Calculated properties

Q: What does r2SCAN+rVV10 give for Mg1 Se4 Sn2 [C2/m, #12]?
A: The tin 5s occupation number per atom is 1.8, the centroid of the occupied Sn 5s PDOS (E_VBM = 0) is -5.89 eV, the tin 5p occupation number per atom is 1.9, the selenium 4p occupation number per atom is 4.6 and the centroid of the occupied Se 4p PDOS (E_VBM = 0) is -3.02 eV.

Q: What does r2SCAN give for Au2 Pd1 Sn3 [R-3c, #167]?
A: The V/N is 21.8 Å3/atom.

Task: estimate the r2SCAN result for Ag1 Pd4 Y5 [P4/mmm, #123].
Answer: shear modulus 31.3 GPa, modulus of elasticity 84.2 GPa, transverse contraction ratio 0.35, theoretical density 7.42 g/cm3, bulk modulus 90.8 GPa and universal anisotropic index 0.02

Q: What does r2SCAN give for lead pyrophosphate [P-1, #2]?
A: The B/G is 2.26, the longitudinal wave velocity is 3.58 km s⁻¹, the shear-wave speed cs is 1.89 km s⁻¹, the average speed of sound is 2.11 km s⁻¹, the Debye temperature is 260 K and the minimum lattice thermal conductivity κ_min is 0.70 W/(m·K).

Q: What does r2SCAN give for Mo1 Ta1 Ti4 [C2/m, #12]?
A: The elastic tensor component C11 is 225 GPa, the elastic tensor component C12 is 105 GPa, the elastic tensor component C13 is 108 GPa, the elastic tensor component C22 is 202 GPa, the elastic tensor component C23 is 98.4 GPa and the elastic tensor component C33 is 225 GPa.

Task: estimate the r2SCAN result for Mg1 Ni5 P3 [Cmcm, #63].
Answer: average net Bader charge per Mg atom 1.68 e, average net Bader charge per Ni atom 0.05 e and average net Bader charge per P atom -0.64 e

Q: What does r2SCAN give for Au1 Ge1 Mg2 [P4/mmm, #123]?
A: The imaginary part of the interband dielectric function at 0.5 eV is 37, the imaginary part of the interband dielectric function at 0.75 eV is 16, the imaginary part of the interband dielectric function at 1 eV is 18, the imaginary part of the interband dielectric function at 1.25 eV is 30, the imaginary part of the interband dielectric function at 1.5 eV is 23 and the imaginary part of the interband dielectric function at 2 eV is 7.9.

Task: estimate the r2SCAN shifted to the HSE06 gap result for CuC2N8·H2O [C2/c, #15].
Answer: long-wavelength index of refraction 1.74, electronic part of the relative permittivity (εel) 3.03, refractive index n (λ = 589 nm) 1.77, long-wavelength birefringence 0.231, birefringence at a wavelength of 589 nm 0.243 and Abbe no. 41

Q: What does r2SCAN give for Mo1 Na2 O8 P1 Y1 [Ibca, #73]?
A: The oxygen 2p occupation number per atom is 4.9 and the centroid of the occupied O 2p PDOS (E_VBM = 0) is -1.84 eV.

Q: What does r2SCAN+U give for Co4 Fe1 La3 O15 Sr2 [R3m, #160]?
A: The theoretical density is 6.60 g/cm3.

Q: What does r2SCAN give for Ag1 Ni1 Sn4 Sr2 [Amm2, #38]?
A: The elastic tensor component C44 is 23.3 GPa, the elastic tensor component C55 is 36.0 GPa and the elastic tensor component C66 is 30.7 GPa.

Q: What does r2SCAN+U give for Sr2FeO3 [Immm]?
A: The separation of the two highest valence bands in the VBM spin channel is 0.67 eV.

Q: What does r2SCAN give for Ag1 Ir1 O4 Pd1 [Imma, #74]?
A: The DOS(EF) is 0.39 per eV per atom.

Task: estimate the r2SCAN result for C40 vanadium disilicide.
Answer: bulk modulus K 188 GPa
Measurements on it find a bulk modulus of 167.2 GPa (single crystal, Hill average of measured single-crystal elastic constants).

Q: What does r2SCAN give for Ir2 Mn1 Pt1 [P4/mmm, #123]?
A: The average net Bader charge per Mn atom is 1.07 e, the average net Bader charge per Ir atom is -0.31 e and the average net Bader charge per Pt atom is -0.46 e.

Q: What does r2SCAN give for Mn1 Ni1 Ru1 Sn1 [F-43m, #216]?
A: The perceptual lightness L* is 75, the a* value is 0.00, the colour coordinate b* is 4 and the CIELAB chroma C* is 4.

Q: What does r2SCAN give for Cr3Co5 [Cmmm]?
A: The imaginary part of the interband dielectric function at 0.5 eV is 72, the imaginary part of the interband dielectric function at 0.75 eV is 58, the imaginary part of the interband dielectric function at 1 eV is 47, the imaginary part of the interband dielectric function at 1.25 eV is 44, the imaginary part of the interband dielectric function at 1.5 eV is 40 and the imaginary part of the interband dielectric function at 2 eV is 32.

Task: estimate the r2SCAN result for YNi4Rh [Cmmm].
Answer: volume-specific absorption cross-section σ_abs/V of a small sphere in H₂O (400–700 nm) 15 μm²/μm³ and volume-specific absorption cross-section σ_abs/V of a small sphere in H₂O (700–1350 nm) 3.9 μm²/μm³

Task: estimate the r2SCAN result for Ba1 Cu1 Ga5 Pt1 [Imm2, #44].
Answer: V/N 19.3 Å3/atom

Task: estimate the r2SCAN result for Al8 Ni4 Zr1 [I4/mmm, #139].
Answer: bare conduction-electron plasma energy Ep 4.05 eV, minimum Drude plasma frequency over polarization directions 3.97 eV, energy of the lowest-lying plasmon 18.07 eV, plasmonic quality factor −ε1/ε2 at 633 nm 0.10, solar absorptance of an opaque sample 41 % and T_vis of a 10 nm film 27 %

Q: What does r2SCAN give for Ag2 S4 Te1 Tl2 [C2/m, #12]?
A: The energy above the convex hull is 69 meV atom⁻¹, the cohesion energy is 2.83 eV/atom, the theoretical density is 6.76 g/cm3 and the SOC-corrected formation energy is -0.128 eV/atom.

Task: estimate the r2SCAN result for Au2 Ti1 Zn2 [Cmcm, #63].
Answer: E_f -0.30 eV/atom

Q: What does r2SCAN give for Cs2RhF6 [I4/mmm]?
A: The dNN(Rh–F) is 1.90 Å and the dNN(Cs–F) is 3.15 Å.

Q: What does r2SCAN give for Ba2 Cl1 H3 [P-3m1, #164]?
A: The V/N is 20.6 Å3/atom.